Calculated properties

Task: estimate the DFT (LDA) result for vanadium (Fm-3m, cubic).
Answer: volume 13.0 Å3/atom
Experiment gives V (Im-3m) a volume of 13.86 Å³/atom (diffraction).